* Hf4NbMoC6 (Amm2): DFT (r2SCAN) cell volume per atom 12 A^3/atom
* MoCr (Pm-3m): MACE-MPA-0 (machine-learned potential) cell volume per atom 14 A^3/atom
* In2AsSb (Pmc21): PET-OMAD-S+D3(BJ) (machine-learned potential) cell volume per atom 30 A^3/atom
* orthorhombic FeAl$_{5}$ (Pmma, No. 51): DFT (r2SCAN) cell volume per atom 15 A^3/atom
* orthorhombic Ti$_{3}$Rh (Cmcm, No. 63): DFT (r2SCAN) cell volume per atom 16 A^3/atom
* monoclinic InAl$_{3}$P$_{3}$As (Pm, No. 6): MS2 cell volume per atom 22 A^3/atom
* tetragonal Fe$_{5}$CoRh$_{2}$ (I4/mmm, No. 139): DFT (r2SCAN) cell volume per atom 13 A^3/atom
* trigonal ScCuS$_{2}$ (P3m1, No. 156): hybrid DFT (HSE06) cell volume per atom 18 A^3/atom [experimental value: volume 18.40 Å³/atom (diffraction)]
* monoclinic GaAlAsSb (Cm, No. 8): DFT (PBEsol) cell volume per atom 20 A^3/atom
* orthorhombic SnGeSi (Imma, No. 74): PET-MAD-S 1.6 (machine-learned potential) cell volume per atom 26 A^3/atom
* monoclinic Hg$_{2}$MgCd$_{5}$Te$_{8}$ (Pm, No. 6): DFT (PBEsol) cell volume per atom 34 A^3/atom
* tetragonal B$_{2}$NP (P$\bar{4}$m2, No. 115): DFT (r2SCAN) cell volume per atom 9 A^3/atom
* triclinic TiZn$_{2}$Al$_{5}$ (P$\bar{1}$, No. 2): hybrid DFT (HSE06) cell volume per atom 16 A^3/atom
* tetragonal VWMoPd (I4mm, No. 107): DFT (r2SCAN) cell volume per atom 15 A^3/atom
* orthorhombic MgSnO$_{2}$ (Ama2, No. 40): DFT (PBEsol) cell volume per atom 17 A^3/atom
* orthorhombic KLaYMnO$_{5}$ (Imm2, No. 44): DFT (PBEsol) cell volume per atom 14 A^3/atom